DFT results

tetragonal NbV4W5 (space group P4/mmm, No. 123) / r2SCAN meta-GGA / optical absorption per unit volume of a small spherical particle in water between 400 and 700 nm: 11 μm²/μm³ / optical absorption per unit volume of a small spherical particle in water between 700 and 1350 nm: 4.5 μm²/μm³
orthorhombic P3N3Br3F3 (space group Cmc21, No. 36) / r2SCAN+rVV10 / mean atomic volume: 19.7 Å^3/atom; vs experimental value: volume = 21.12 Å³/atom (diffraction)
tetragonal Cs2CeI2Br4 (space group I4/mmm, No. 139) / r2SCAN with spin–orbit coupling / r2SCAN+SOC band gap: 0.86 eV
SrCaMg2Ag4 (space group R-3m) / r2SCAN meta-GGA / DOS(E_F): 0.46 per eV per atom
hexagonal YCu2Ga3 (space group P6/mmm, No. 191) / r2SCAN meta-GGA / occupation n_4p per Ga atom: 2.5 / occupied Ga 4p band centre relative to E_F: -4.10 eV
KNaCoO3 (space group C2/c) / r2SCAN+U / largest on-site spin moment (sphere-integrated): 2.15 μB
orthorhombic FeTa4Te4 (space group Pbam, No. 55) / r2SCAN+rVV10 / EFG tensor eigenvalue V_zz for Fe: -1.56 ×10²¹ V/m² / Fe quadrupolar asymmetry parameter η_Q: 0.40
tetragonal Sc2NiAg (space group P4/mmm, No. 123) / r2SCAN meta-GGA / perceptual lightness L*: 69 / a* value: -4 / colour coordinate b*: 2 / colour coordinate C* (CIELAB): 4
rhombohedral Mn2CrTiTe6 (space group R3, No. 146) / r2SCAN+rVV10 / DOS(E_F): 0.35 per eV per atom
orthorhombic La2SbTe (space group Pmmn, No. 59) / r2SCAN+rVV10 / EFG tensor eigenvalue V_zz for Sb: 2.24 ×10²¹ V/m² / Sb quadrupolar asymmetry parameter η_Q: 0.69 / magnitude of e²qQ/h at the Sb site: 29.4 MHz / maximum antimony nuclear quadrupole resonance (NQR) frequency: 8.19 MHz / EFG tensor eigenvalue V_zz for Te: 1.35 ×10²¹ V/m² / Te quadrupolar asymmetry parameter η_Q: 0.66
rhombohedral PaPu6O12 (space group R-3, No. 148) / r2SCAN+U / occupation n_6d per Pa atom: 1.6 / occupied Pa 6d band centre relative to E_F: -5.49 eV / occupation n_5f per Pa atom: 1.5 / occupied Pa 5f band centre relative to E_F: -4.07 eV / occupation n_6d per Pu atom: 1.2 / occupied Pu 6d band centre relative to E_F: -4.85 eV
orthorhombic La4GaSbN (space group Cmcm, No. 63) / r2SCAN+rVV10 / mean atoms-in-molecules (AIM) charge on La: 1.37 e / mean atoms-in-molecules (AIM) charge on Ga: -1.84 e / mean atoms-in-molecules (AIM) charge on Sb: -1.83 e / mean atoms-in-molecules (AIM) charge on N: -1.81 e
orthorhombic Ni13Pt3 (space group Amm2, No. 38) / r2SCAN meta-GGA / occupation n_3d per Ni atom: 8.8 / occupied Ni 3d band centre relative to E_F: -2.28 eV / occupation n_5d per Pt atom: 9.0 / occupied Pt 5d band centre relative to E_F: -4.11 eV
AgBr2Cl (space group Cm) / r2SCAN+rVV10 / occupation n_4d per Ag atom: 9.9 / occupied Ag 4d band center relative to the valence band maximum: -2.59 eV / occupation n_4p per Br atom: 5.1 / occupied Br 4p band center relative to the valence band maximum: -2.70 eV / occupation n_3p per Cl atom: 5.4 / occupied Cl 3p band center relative to the valence band maximum: -3.23 eV
tetragonal CuMgIn2Te4 (space group I-42m, No. 121) / r2SCAN+rVV10 / mean atomic volume: 33.2 Å^3/atom
tetragonal SrSnGeBr6 (space group P42nm, No. 102) / r2SCAN+rVV10 / mean atomic volume: 34.6 Å^3/atom
Ba3ZrV2O9 (space group C2) / r2SCAN+U / VB1–VB2 splitting in the spin channel of the VBM: 0.00 eV
CuPt-ordered In0.5Ga0.5As (space group R3m, No. 160) / r2SCAN+rVV10 / m* of holes parallel to the (001) plane: 0.25 m_e / hole effective mass along the c axis: 1.0 m_e
tetragonal ScMgRh4In2 (space group P4/mmm, No. 123) / r2SCAN meta-GGA / G: 79.0 GPa / modulus of elasticity: 203 GPa / ν: 0.29 / density ρ: 9.25 g/cc / bulk modulus −V(∂P/∂V): 159 GPa / A_U: 0.10
orthorhombic V4CrRu (space group Cmmm, No. 65) / r2SCAN meta-GGA / spectral reflectance R(λ) at 450 nm: 58 % / spectral reflectance R(λ) at 550 nm: 63 % / spectral reflectance R(λ) at 633 nm: 60 % / spectral reflectance R(λ) at 650 nm: 60 %
Ca2MnIrO6 (space group P21/c) / r2SCAN+U / nearest-neighbour Ir–O distance: 1.92 angstrom / nearest-neighbour Mn–O distance: 1.93 angstrom / nearest-neighbour Ca–O distance: 2.30 angstrom
Cu6NbVSe8 (space group P-42m) / r2SCAN meta-GGA / ΔE_f: -0.59 eV atom⁻¹
tetragonal NiPtGa4 (space group P4/mmm, No. 123) / r2SCAN meta-GGA / occupation n_4p per Ga atom: 2.0 / occupied Ga 4p band centre relative to E_F: -3.94 eV
Fr2In3 (space group I4/mmm) / r2SCAN meta-GGA / ε″ (interband, 3 eV): 10 / ε″ (interband, 5 eV): 2.8